| compound | symmetry | case | functional | remark | magnetic moment [μB per atom] | experiment |
|---|---|---|---|---|---|---|
| Co₆PtGe₄ | P3m1, no. 156 | biaxially strained by +3% in the (0001) plane | LDA | - | 0.28 | - |
| Co3NiAl2 | Cm | - | optB88-vdW | - | 0.32 | - |
| Co7Si | Fm-3m | - | SCAN | - | 1.37 | - |
| CrPt4 | P-1 | -1.2% biaxial strain in the (100) plane | PBEsol | - | 0.00 | - |
| FeCo₄Cu₃ | Pmmm, no. 47 | - | PBEsol | - | 1.14 | - |
| Ba2CoZnO2S2 | P3m1 | +3.6% biaxial strain in the (0001) plane | PBEsol | - | 0.38 | - |
| B20 manganese monosilicide | - | - | PBEsol | - | 0.45 | saturation moment per atom = 0.2 μB (cubic B20, single crystal, SQUID magnetometry) |
| Fe₃Sn₂ | R-3m, no. 166 | at a pressure of 4.5 GPa | r2SCAN | - | 1.35 | Fe3Sn2 (R-3m): net moment = 1.26 μB/atom (roughly, at 5 K, by magnetometry, on a single crystal) |
| Fe₂Mn | C2/m, no. 12 | +3% strain applied along the [010] axis | HSE03 | - | 0.00 | - |
| Fe3Sn | P63/mmc | -0.5% uniaxial strain along [1-100] | AM05 | - | 1.65 | Fe3Sn (P63/mmc): net moment = 1.7 μB/atom (at 2 K, by SQUID magnetometry, on a single crystal) |
| RuCuF₆ | P-31c, no. 163 | - | r2SCAN+D3(BJ) | - | 0.38 | - |
| C4H10Br2CuN10 | P-1 | at 4 GPa | LDA | - | 0.04 | - |
| BaVMnP₂ | C2, no. 5 | - | r2SCAN | doubtful | 0.66 | - |
| Ca₅CrNi₂O₈ | P4/mmm, no. 123 | - | HSEsol | - | 0.41 | - |
| Gd₄SnPTe₂ | P2/m, no. 10 | - | PBEsol | - | 3.49 | - |
| LaMn₂Sn₂N | Cmmm, no. 65 | lattice fixed to that of LaMn₂Ge₂N | r2SCAN | - | 0.00 | - |
| copper aluminate spinel | - | at a pressure of 6 GPa | r2SCAN | - | 0.14 | - |
| C15 YCo₂ | - | - | PBEsol | - | 0.55 | YCo2 (amorphous): saturation moment per atom = 1.07 μB (per Co atom, extrapolated to 0 K) |
| LuNi₅ | P6/mmm, no. 191 | +3% uniaxial deformation along [0001], cell otherwise fixed | HSE06 | doubtful: the run may have ended in a false, metastable or unconverged electronic or spin state | 0.37 | - |
| Pu (plutonium) | P6₃/m, no. 176 | - | PBEsol | doubtful | 2.12 | - |
| FeCo2Al4 | I4/mmm | - | r2SCAN | doubtful | 0.03 | - |
| AmBi | R-3m, no. 166 | - | PBEsol | - | 0.00 | - |
| MoMnSe₄ | C2/m, no. 12 | lattice fixed to that of CrMnSe₄ | rev-vdW-DF2 | - | 0.46 | - |
| Ta4Co7Ag | R-3m | -3% uniaxial strain along [1-100] | HSEsol | - | 1.30 | - |